Computed values

Crystal & Space group & Case & Method & Mean atomic volume [Å^3/atom] & experiment \\
\hline
double perovskite strontium aluminum tantalate & - & - & r²SCAN+D3(BJ) & 12 & - \\
ordered Hg0.5Zn0.5Te & I-42d, no. 122 & - & GGA-PBEsol & 31 & - \\
Y4Hf3ZrP4 & C2/m & - & r²SCAN & 21 & - \\
FePt2Rh & I-4m2, no. 119 & external pressure of 4 GPa & GGA-PBEsol & 14 & - \\
Mg4AgAl & I422 & - & BEEF-vdW & 21 & - \\
LaHfSbO6 & P312 & - & r²SCAN & 14 & - \\
HI2K & I4/mcm, no. 140 & - & PBEsol+D3(BJ) & 31 & - \\
Mg4NiRh & Cmmm, no. 65 & under biaxial strain of -1% in the (010) plane & PET-OMat-S (machine-learned potential) & 17 & - \\
I6LiTl2Y & Fm-3m, no. 225 & - & DFT-LDA & 36 & - \\
ordered BeZn2STe1.5Se0.5 & C2, no. 5 & - & GGA-PBEsol & 22 & - \\
HgInAlTe4 & I-4 & - & PET-MAD-S 1.6 (machine-learned potential) & 35 & - \\
AcSBr & P4/nmm & +2.4% uniaxial strain along [001] & r²SCAN+SOC & 33 & - \\
BaNi2Si & R-3m & - & MACE-MPA-0 (machine-learned potential) & 20 & - \\
ordered LaHg0.75Zn0.25 & P4/mmm, no. 123 & external pressure of 8 GPa & DFT-LDA & 24 & - \\
AgCuGa2La & I-4m2, no. 119 & - & GGA-PBEsol & 19 & - \\
AlAs2Ga4N3 & Imm2, no. 44 & - & GGA-PBEsol & 15 & - \\
MoPtRuTi & Pmmm, no. 47 & - & OFR2 & 15 & - \\
tantalum monoboride & Cmcm, no. 63 & under biaxial strain of +1.6% in the (001) plane & DFT-LDA & 11 & unstrained TaB (Cmcm): volume 11.21 Å³/atom (diffraction) \\
chalcopyrite cadmium germanium arsenide & - & under uniaxial strain of +3% in the [110] direction & GAM & 28 & - \\
BaIn3Mg & I4mm, no. 107 & - & MS-B86bl & 30 & - \\
Br4Rb2Te & I4/mmm, no. 139 & - & HSE & 41 & - \\
BeCdSe4Zn2 & P-42m, no. 111 & - & SCAN & 22 & - \\
TaIrCoAl & R3m & - & GGA-PBEsol & 14 & - \\
Lu2AsTe & R3m & - & SCAN+rVV10 & 25 & - \\
C6NbRuW4 & P-6m2, no. 187 & - & AM05 & 10 & - \\
ordered Mg0.4Cd0.4Hg0.2Se & Imm2, no. 44 & - & r²SCAN & 28 & - \\
TeTi3 & P63/mmc, no. 194 & - & PET-OMAD-S (machine-learned potential) & 17 & - \\
AlB2-type scandium diboride & - & - & r²SCAN+D3(BJ)-ATM & 10 & volume 10.08 Å³/atom (diffraction) \\
As3GaP2Sb4 & Imm2, no. 44 & - & GGA-PBEsol & 27 & - \\
ordered Zn0.75Cd0.25S0.25Se0.5Te0.25 & P1, no. 1 & - & PET-OMat-S (machine-learned potential) & 26 & - \\
ordered Hf0.5Zr0.5S1.5Te0.5 & Cm, no. 8 & under biaxial strain of +0.75% in the (100) plane & HSE06+D3(BJ) & 24 & - \\
Cu6PtZn & P4/mmm, no. 123 & - & GGA-PBEsol & 12 & - \\